compound  space group  case  theory  result  expt.
ScMnC2  P63/mmc  -  r²SCAN  largest atomic magnetic moment 2.51 μ_B; magnetisation μ0M 0.00 T; magnitude of the spin polarization at the Fermi level 0.0 %; E(lowest non-FM order) − E(FM) -9 meV per magnetic atom  -
OsMnN2  Pc  -  r²SCAN  magnetic moment 0.00 μB per atom  -
TcRb2Br6  Fm-3m  -  r²SCAN+rVV10  shear modulus G 10 GPa; modulus of elasticity 24 GPa  -
Al3Os9Y2Lu4  R-3m  -  r²SCAN  volume per atom 17.6 Å^3/atom  -
MoK2Br6  I4/m  -  r²SCAN+U  volume per atom 31.9 Å^3/atom  -
HfCrNaTe4  Cm  -  r²SCAN  calculated energy gap 0.38 eV  -
KBaTa2O6  Fm-3m  -  r²SCAN  magnetic moment 0.00 μB per atom  -
FeK3IF5  P4/m  -  r²SCAN+U  largest atomic magnetic moment 3.90 μ_B; magnetisation μ0M 0.00 T; E(lowest non-FM order) − E(FM) -108 meV per magnetic atom  -
β-antimony dioxide  C2/c  no spin  r²SCAN  ΔEf -1.50 eV per atom  Sb2O4 (phase not stated): formation enthalpy -895 kJ/mol (298 K)
dibismuth tetroxide  C2/c  -  HSE06+D3  volume per atom 13.6 Å^3/atom  volume 13.98 Å³/atom (diffraction)
CoBe3  Pm-3n  -  r²SCAN  ΔEf 0.06 eV per atom  -
Mg3LaP3  P6_3/mmc  -  r²SCAN  ΔEf -1.09 eV per atom  -
AuBi2O4I  C2/m  -  optB86b-vdW  magnetic moment 0.00 μB per atom  -
defect chalcopyrite cadmium aluminum sulfide  I-4  -  GW (G0W0@r²SCAN)  calculated energy gap 4.67 eV  optical gap 3.94 eV (assuming a direct transition, at 85 K, from optical transmittance and reflectance, on a single crystal)
IrVO4  P-421m  -  r²SCAN  volumetric mass density 8.35 g/cc; ΔE vs. competing phases 25 meV/atom; E_coh per atom 5.64 eV per atom; DOS at the Fermi level 0.14 per eV per atom  -
Cs2BF3(BF4)2  C2  -  GGA-PBEsol  ΔEf -2.98 eV per atom  -
CdNaRbSe2  I-4m2  -  r²SCAN+rVV10  ΔEf -1.11 eV per atom  -
VRuRhZn  P4/nmm  -  r²SCAN, Reuss's bound at 300 K  Reuss bulk modulus KR at 300 K (r2SCAN) 233 GPa  -
NiZnTl2F6  P4/mmm  -  r²SCAN+U  FM stabilisation energy with both spin configurations on a common structure -22.1 meV per magnetic atom; change in E_AFM − EFM per 1% volume expansion 0.72 meV per magnetic atom; ratio of magnetic moment magnitudes, parallel to antiparallel spin order 1.01; excess volume ΔV/V of the FM configuration over the antiparallel configuration 0.09 %; relative decrease in the AFM stabilization energy for a 1% volume expansion 3.3 %; energy of the ferromagnetic state relative to the antiferromagnetic state at the same geometry 22 meV per magnetic atom  -
Mg2Rb3Cl4F7  I4/mmm  -  r²SCAN+rVV10  volume per atom 19.2 Å^3/atom  -
MnCdS2  R3m  -  HSE  calculated energy gap 2.66 eV  Mn0.5Cd0.5S (alloy): optical gap 2.24 eV (powder, direct-gap plot, (αhν)^2, diffuse reflectance Tauc plot)
Bi2Ac2BaS  P-3m1  -  optB86b-vdW  volume per atom 37.4 Å^3/atom  -
caesium chromium triiodide  C2/c  -  r²SCAN+rVV10  ΔEf -1.09 eV per atom  -
VO(OH)  Pnma  -  r²SCAN  largest atomic magnetic moment 1.53 μ_B; magnetisation μ0M 0.67 T; magnitude of the spin polarization at the Fermi level 100 %; E(lowest non-FM order) − E(FM) 4 meV per magnetic atom  -
CoFe2Ge  P4/nmm  -  r²SCAN  volumetric mass density 8.70 g/cc; ΔE vs. competing phases 26 meV/atom; E_coh per atom 4.60 eV per atom; DOS at the Fermi level 0.57 per eV per atom  -
barium tungsten oxide  P4/nbm  -  PBE0  volume per atom 16.9 Å^3/atom  -
TcMn2O4  Imma  -  r²SCAN+U  volumetric mass density 5.37 g/cc; ΔE vs. competing phases -5 meV/atom  -
Hf2CrMn2N5  C2/m  -  r²SCAN  volume per atom 10.8 Å^3/atom  -
Bi(SO4)F  C2221  -  HSE  volume per atom 15.3 Å^3/atom  -
Cs2KBiCl6  Fm-3m  -  r²SCAN+rVV10  magnetic moment 0.00 μB per atom  -
CrMg3S4  I4/mcm  -  HSE  volume per atom 17.4 Å^3/atom  -
CuHfSiAs  P4/nmm  -  r²SCAN  volume per atom 15.9 Å^3/atom  -